Q: What does hybrid DFT (HSE06) give for Mg2Pb3S3Se2 (space group R-3m, rhombohedral)?
A: The theoretical lowest direct bandgap is 1.392 eV.

Task: estimate the DFT (r2SCAN) result for the magnesium selenate(100) surface (space group I-4, tetragonal) (10.8 Å film).
Answer: theoretical lowest direct bandgap 4.295 eV

Q: What does mTASK give for the (001) surface of GaS (space group Pnnm) (10.9 Å film)?
A: The theoretical lowest direct bandgap is 2.675 eV.
In the lab, bulk GaS (phase not stated) shows a smallest direct gap of 3.05 eV (single crystal, 77 K).

Task: estimate the hybrid DFT (HSE06) result for the ordered Cd0.5Hg0.5S(010) surface (space group Pmc21, orthorhombic) (21.5 Å film).
Answer: theoretical lowest direct bandgap 1.492 eV

Task: estimate the HISS result for the (110) surface of La2Si2O7 (space group C2/m) (17.0 Å film).
Answer: theoretical lowest direct bandgap 6.055 eV

Task: estimate the DFT-LDA result for the (11-20) surface of AlNbCN (space group P3m1) (6.4 Å film).
Answer: theoretical lowest direct bandgap 0.240 eV

Task: estimate the HSE12 result for ordered PbSe0.5Te0.5 (space group Pmmn, orthorhombic).
Answer: theoretical lowest direct bandgap 1.011 eV
Experiment gives PbSe0.5Te0.5 (alloy, Fm-3m) a band gap of 0.3 eV (300 K, optical gap).

Q: What does hybrid DFT (HSE06) give for the AgZnVO4(100) surface (space group I-4, tetragonal) (10.1 Å film)?
A: The theoretical lowest direct bandgap is 4.010 eV.

Q: What does hybrid DFT (HSE06) give for the Cu2CdSiS2Te2(110) surface (space group Fmm2, orthorhombic) (5.8 Å film)?
A: The theoretical lowest direct bandgap is 2.112 eV.

Task: estimate the hybrid DFT (HSE06) result for the (110) surface of β-PbO2 (space group P42/mnm) (10.6 Å film).
Answer: theoretical lowest direct bandgap 0.897 eV

Task: estimate the HISS result for the SrPdF6(11-20) surface (space group R-3m, rhombohedral) (3.6 Å film).
Answer: theoretical lowest direct bandgap 5.588 eV

Q: What does HSE12 give for the (11-20) surface of CsRbPtC2 (space group P3m1) (8.2 Å film)?
A: The theoretical lowest direct bandgap is 1.639 eV.